When lead zinc tungstate (Fm3̄m) is calculated with GGA-PBEsol, the cell volume per atom is 12.6 Å3/atom.

We ran MACE-MPA-0 (machine-learned potential) on BiSbSe3 (Cc) (remark: doubtful: it relaxed to a cell whose proportions differ from the given one's by over 8%) and found that its cell volume per atom is 31.2 Å3/atom.

When SrMnIrAs₂ (F222) (+1.6% [001] uniaxial strain) is calculated with optPBE-vdW, the cell volume per atom is 20.5 Å3/atom.

When Heusler MnCo2Si (Fm-3m) (+2.4% biaxial strain in the (001) plane) is calculated with r²SCAN, the cell volume per atom is 11.2 Å3/atom. When unstrained MnCo2Si (Fm-3m) is measured, the volume is 11.09 Å³/atom (diffraction).